First-principles data

gas-phase ion-pair formation e⁻ + SnMeCl → SnMe⁺ + Cl⁻ + e⁻ by r2SCAN-D4//ωB97X-D3(BJ) (remark: not checked against measurements) => thermochemical reaction threshold ΔE(0 K) 7.32 eV
4H-SiC (P63mc), interstitial Cu, 4H polytype, charge +1, no free-carrier scattering, 1e20 defects/cm³, averaged over directions by HSE06 (partly with r2SCAN force constants) + T-matrix and Boltzmann transport (remark: the same calculation in r2SCAN missed its lab check on dopants that give free carriers; the defect's scattering is probably a little low; from a small supercell, whose images affect the defect strongly) => relative lowering of the 300 K lattice thermal conductivity 59 %, defect contribution to the thermal resistivity at 300 K 3.1 m K/kW
beta-Si$_3$N$_4$, vacancy–H defect pair (V$_{N}$–H$_{i}$), charge +1, spin 1/2, on the N site with 3 Si at a mean 1.73 Å, about Cs symmetry, nucleus: Si with 3 N at 1.69 to 1.71 Å, 3.1 Å from the atom with the most spin by DD-PBE0 on HSE06 geometries (remark: this charge is never the stable one; the isotropic part lacks core polarization) => isotropic ²⁹Si hyperfine parameter A$_{iso}$ -214 MHz, axial component b of the ²⁹Si hyperfine tensor (A∥ = a + 2b) -19.5 MHz
P42/nmc tetragonal Hf$_{0.5}$Zr$_{0.5}$O$_2$, La on 6.25% of cation sites, compensating O vacancies on 1.56% of O sites, film constrained in plane to the (111) net of the polar phase, biaxially strained by -1%, own lowest-energy orientation, alloy modeled by one Hf$_{15}$Zr$_{15}$La$_2$O$_{63}$ SQS by r2SCAN+rVV10 (remark: the tetragonal cell is distorted, and is tetragonal only on average) => crystal volume per cation-sublattice site 34.12 Å3, mean of the two in-plane normal stresses (positive in tension) 0.0 GPa
polar o-Hf$_{0.5}$Zr$_{0.5}$O$_2$ with 3.12% of the cations replaced by Ba and 1.56% of the O sites left vacant as compensation, Zr$_{16}$Hf$_{15}$BaO$_{63}$ SQS (one configuration), (001) film, in-plane strain -2% biaxial, single domain, long axis labelled 1, polarization axis labelled 3 with its sense taken from the fluorite parent by r2SCAN+rVV10 (remark: not checked against measurements) => piezoelectric modulus e$_{31}$ -0.86 C/m2, piezoelectric modulus e$_{32}$ -1.85 C/m2, piezoelectric modulus e$_{15}$ -0.06 C/m2, piezoelectric modulus e$_{24}$ 0.73 C/m2
P substituting for Al at the Σ5 (210)[001] symmetric tilt grain boundary in L1_2-Al$_3$Sc, 1 solute atom per 1.12 nm² by RPBE (remark: not checked against measurements) => minimum segregation energy over all sites, relative to a substitutional site in bulk Al$_3$Sc (negative if bound) -0.86 eV
Si, S–vacancy defect pair (S$_{Si}$–V$_{Si}$), total spin moment of 1 μB in the +1 charge state and 0 μB in the 0 charge state by HISS (remark: the spin is unsure; other motions may carry the capture; the carrier moves to other atoms on the way, and a lower barrier may exist; such barriers missed their lab check, and real ones can be far lower) => ΔE$_b$ for h⁺ capture (Marcus), initial charge state 0 0.25 eV
one Fe atom on free-standing monolayer 1H-MoS2 with two neighbouring S vacancies in the upper face, where it lands from above, in a periodic sheet of 79 atoms by r2SCAN+rVV10 => absolute HOMO level on the vacuum scale, atom side -5.28 eV, lowest unoccupied level relative to vacuum on the atom side -4.76 eV
PH3 adsorbed on bare W(110), coverage 0.88 per nm², reacted: split into PH (on W) and 2 × H (on W), 2 P-H bonds opened by vdW-DF2 (remark: the same calculation in r2SCAN+rVV10 missed its lab check; other products may be lower) => energy of reactive adsorption from the gas phase, negative for exothermic adsorption -2.72 eV
(110) surface of molybdenum with a 2×1 superstructure of oxygen in threefold hollows at half-monolayer coverage, Si atom (in Cl4Si2; bonded to 2 Cl and Si, and to O of the surface; one of 2 alike) of reacted Si2Cl6 (split into Cl4Si2 (on O) and 2 × Cl (on Mo)), at a coverage of 0.89/nm² by r2SCAN ΔSCF on r2SCAN+rVV10 geometries (remark: its lab check passed, but had no case like this; other products may be lower) => Si 2p3/2 core-electron binding energy (CEBE) from E$_F$ on a scale anchored to one measured line 102.58 eV
gaseous Si(OtBu), name: (tert-butoxo)silicon by B2GP-PLYP-D3(BJ)//ωB97X-D3(BJ) (remark: not checked against measurements) => vertical IE 6.27 eV, AIE 5.78 eV, E(neutral) − E(anion) with both at the neutral equilibrium geometry 0.16 eV, adiabatic electron affinity E$_{ea}$ 0.33 eV, E(neutral) − E(anion) at the anion's equilibrium geometry 0.47 eV
P-doped SiGe (F-43m, 8.7×10²⁰ cm⁻³, 3.7% of Si sites substituted), chemically ordered alloy, periodic neutral impurities, r2SCAN lattice of the undoped host, spin-orbit coupling neglected by r2SCAN (remark: the same calculation in HSE06 missed its lab check) => optical mass for the same number of electrons added to the frozen bands of the undoped host 0.377 m₀, unscreened plasmon energy of the undoped host at matched electron density in the rigid-band approximation (RBA) 1.78 eV
amorphous indium zinc oxide with an atomic In:Zn ratio of 1:2, O atom (neighbours Zn at 1.90 Å (which has 4 O), Zn at 1.91 Å (4 O), Zn at 1.93 Å (3 O); 3.62 Å from the defect) at an O vacancy holding one H (charge -1; as H on metal; the missing O was bonded to 1 In and 3 Zn; nearest metals In at 1.9 Å, Zn at 1.9 Å, Zn at 2.3 Å, Zn at 2.4 Å and Zn at 3.6 Å) by r2SCAN (remark: such values missed their lab check; a learned potential made the glass; it may ionize in a larger cell; metals trap two of the electrons, and in HSE06 such forms are almost never as stable as charge +1) => C_Q(¹⁷O) 4.93 MHz, quadrupolar asymmetry parameter η$_Q$ 0.40
aqueous half-reaction [Cu(C3H4N2)2(H2O)4]²⁺ + e⁻ ⇌ [Cu(C3H4N2)2]⁺ + 4 H2O, ligand, in any protonation state: pyrazole by ωB97M-V/SMD//B3LYP-D4 with no outer waters and a literature proton hydration energy (remark: this method missed its lab check; the method's mean absolute error on like measurements is 0.49 V) => E⁰ vs. standard hydrogen electrode 0.91 V
gaseous CoCp(OH2)⁻, doublet, rearranged, anion of: aqua(cyclopentadienyl)cobalt by ωB97X-D3(BJ) => q$_{Hirshfeld}$(Co) -0.01 e, Hirshfeld N$_α$ − N$_β$ for the Co atom 0.97
H$_3$PO$_4$-mediated Si–N bond cleavage in the SiF$_3$-NHSiH$_3$ cluster model of SiN_x in water, explicit solvation by 3 further H2O, 1 mol dm⁻³ etchant, by an associative mechanism by PBE0-D3(BJ)/SMD//B3LYP-D4 (remark: this method missed its lab check; the change with temperature is unreliable; ωB97M-V's Si-N barriers are far below those from measured etch rates) => log10 of the per-bond transition state theory rate in s⁻¹ at 80 °C in 1 M etchant 6.6, log10 of the per-bond transition state theory rate in s⁻¹ at 160 °C in 1 M etchant 5.8
methylated a-SiO$_2$ (SiOCH model) with 2.8 Si-CH$_3$ and 1.4 OH per nm², reaction O-H* + HfCl4 → O-HfCl3* + HCl at a full inhibitor layer of (dimethylamino)trimethylsilane (bound by SiMe3(NMe2) + H* → SiC3H9* + C2H7N; 0.7 per nm²), simulation cell cross-section 1.45 nm² by ωB97M-V//r2SCAN+rVV10 (remark: not checked against measurements; one patch of a glass that a learned potential made; the slab may have a lower form) => transition-state energy relative to the separated reactants 0.24 eV, ΔE‡ (from the adsorbed state) 0.74 eV, change in transition-state energy due to the inhibitor (inhibited − uninhibited, most favorable site on each) 0.46 eV, reaction energy to the adsorbed products, relative to the separated reactants -0.15 eV, overall reaction energy, separated reactants to separated products 0.20 eV
CCN_ads on iridium (211) by optB88-vdW//rev-vdW-DF2 (remark: the same calculation in rev-vdW-DF2 missed its lab check) => ΔE$_{form}$ with CH$_4$, NH$_3$ and H$_2$ gases as the energy reference 3.46 eV
non-crystalline In–Ga–Zn oxide with [In]:[Ga]:[Zn] = 5:1:3, O atom (bonded to 2 In and 2 Zn; 2.49 Å from the defect) at an O vacancy (charge +2; the missing O was bonded to 2 In and 2 Zn; nearest metals In at 2.4 Å, Zn at 2.5 Å, Zn at 2.5 Å, In at 2.7 Å and Zn at 3.0 Å) by r2SCAN (remark: not checked against measurements; a learned potential made the glass; without the cell's charged background, about 0.2 eV higher per unit of positive charge; with the core hole its sign may differ) => initial-state oxygen 1s core-electron binding energy minus its mean value in the film without defects 0.68 eV, initial-state oxygen 1s core-electron binding energy minus that of the same atom without the defect 0.73 eV
clean (0001) facet of Co, reaction [C2H3O2]* + MoO2Cl2 → Cl* + [C2H3O2]MoO2Cl* at a full inhibitor layer of acetic acid (bound by AcOH → C2H3O2* + ½ H2; 6.8 per nm²), less one molecule per cell,, 1.47 nm² supercell, gas pressure 10 Pa by transition-state theory on rev-vdW-DF2//r2SCAN+rVV10 (remark: not checked against measurements; a lower path may exist; from a constrained structure, not a true saddle; the product can fall back, so it assumes a further step that takes 1 s; the top may be a constrained point on the way into the layer; with estimated vibrations) => log10 of the net rate per site in s⁻¹ at 250 °C, ignoring competing reactions -1.1, log10 of the net rate per site in s⁻¹ at 400 °C, ignoring competing reactions -3.9, log10 of the net rate per site in s⁻¹ at 550 °C, ignoring competing reactions -5.6
monoclinic ZrO2 (P21/c), vacancy of O next to a vacancy of O, charge +1, spin 1/2, on the O site with 4 Zr at a mean 2.21 Å and the O site with 3 Zr at a mean 2.09 Å, about C1 symmetry, nucleus: Zr with 7 O at 2.06 to 2.27 Å, 3.41 Å from the atom with the most spin by HSE06 (remark: not checked against measurements) => quadrupole interaction constant eQV_zz/h for zirconium-91 -28.7 MHz, electric field gradient asymmetry parameter 0.33
gas-phase reaction [Sc(SiH3)3]2 → 2 Sc(SiH3)3 by ωB97M(2)//PBE0-D3(BJ) (remark: not checked against measurements) => dissociation enthalpy at 298 K 372.0 kJ/mol
aqueous conversion of [Hf(C3H4O3)(OH)2(H2O)3] (pentagonal bipyramidal, singlet, ligand bound by 1 alcohol O and 1 carboxyl O) to [Hf(C3H4O3)(OH)2(H2O)2] (octahedral, singlet, ligand bound by 1 alcohol O and 1 carboxyl O), balanced by liquid water; ligand, in any protonation state: L-lactate by LC-ωPBE-D3(BJ)/SMD//B3LYP-D4 with no outer waters (remark: not checked against measurements) => ΔG° at 25 °C -18.9 kJ/mol
clean (110)-oriented RuAl surface, C atom (in C2H6N; bonded to 3 H and N) of reacted Sn(NMe2)4 (split into C6H18N3Sn (on Al and Ru) and C2H6N (on Al and Ru)), at a coverage of 1.00/nm² by PBEsol ΔSCF on r2SCAN+rVV10 geometries (remark: not checked against measurements; other products may be lower) => ΔBE(C 1s) relative to C bound to 3 H and N in TDMASn vapor after adding the pre-adsorption work function φ -1.06 eV
bare Cu(111), inhibitor layer of benzenethiol (bound by PhSH → C6H5S* + ½ H2), 1.48 nm² cell by RPBE//r2SCAN+rVV10 (remark: r2SCAN+rVV10 missed its lab check on layers' densities and losses) => differential reaction energy per molecule between coverages of 4 and 4.7 nm⁻² 0.06 eV
a-TiO$_2$ with an OH site density of 4.1 sites/nm², ethanol adsorbed, simulation cell cross-section 1.46 nm² by ωB97M-V//r2SCAN+rVV10 (remark: not checked against measurements; one patch of a glass that a learned potential made) => energy of molecular adsorption, with negative values meaning bound -1.20 eV
cubic Ta (Im$\bar{3}$m, cubic), Cu interstitial migration by optB86b-vdW on r2SCAN geometries (remark: not checked against measurements; activation energies built on it missed their lab check) => activation energy for migration in three dimensions 0.03 eV
missing O atom near the interface of noncrystalline Al$_2$O$_3$ with the β-Ga$_2$O$_3$($\bar{2}$01) surface, 3-coordinated site (all Al) in amorphous Al$_2$O$_3$, 2.6 Å away from interface 2 by r2SCAN (remark: one site in one model; shallow levels aren't counted; includes a wider rearrangement of the stack; a lower structure may be missing) => stable charge with the Fermi level at the VBM of β-Ga2O3 2 e, stable charge with the Fermi level at the CBM of β-Ga2O3 0.00 e
AlSb, F interstitial, Δμ$_i$ = 0 for all elements, relative to the elemental phases by HSE06 (remark: a lower state may be missing; not checked against measurements) => midgap formation energy -3.18 eV, most stable charge state with the Fermi level at midgap -1 e, energy of formation for net charge +1 with the electron chemical potential at the VBM -2.77 eV, energy of formation for net charge -1 with the electron chemical potential at the VBM -2.30 eV
bond scission in CH$_3$N(CH$_3$)NH* to give N(CH$_3$)$_2$* and NH* on the N-terminated ε-TaN(10$\bar{1}$1) slab by rev-vdW-DF2 => N–N distance at the transition state (breaking bond) 1.75 angstrom, magnitude of the imaginary frequency at the transition state in the rigid-slab approximation 566 cm⁻¹, net charge on the adsorbate at the saddle point (Bader partitioning) -0.69 e, ΔZPE‡ (forward) -0.08 eV
BaSn5 (P6/mmm) by r2SCAN => unit-cell parameter a 5.400 angstrom, c-axis length 7.232 angstrom; vs measured: a = 5.368, c = 7.097 Å (hexagonal, AlB2-derived variant, 300 K, powder x-ray diffraction with Si internal standard)
O$_2$ as a molecular interstitial in an amorphous oxide with cation composition In:Zn = 2:1, at a site beside a void where it rests at charge 0 as a triplet O2 molecule, with O bonded to Zn at 2.33 Å, and O bonded to Zn at 2.35 Å, Fermi level at the conduction band minimum, against O2 gas by HSE06 (remark: a learned potential made the glass; not checked against measurements, and a related check on crystals missed; without dispersion; one site in one model; includes a lasting rearrangement of the glass) => formation energy at charge -1 0.47 eV, formation energy at charge -2 -0.11 eV